anatase-type zirconium oxide, pressurized to 4 GPa; DFT (r2SCAN); volume: 14.1 Å³/atom [experiment: ZrO2 (P21/c) at ambient pressure: volume 11.88 Å³/atom (diffraction)]
intermetallic Ag5In (space group R32); PET-MAD-S 1.6 (machine-learned potential); volume: 18.1 Å³/atom
Mg4ZrAg (space group P4/mmm); PET-MAD-S 1.6 (machine-learned potential); volume: 20.7 Å³/atom
CCl2F2 (space group Fdd2), at 1.5 GPa; HSE06+D3(BJ); volume: 17.7 Å³/atom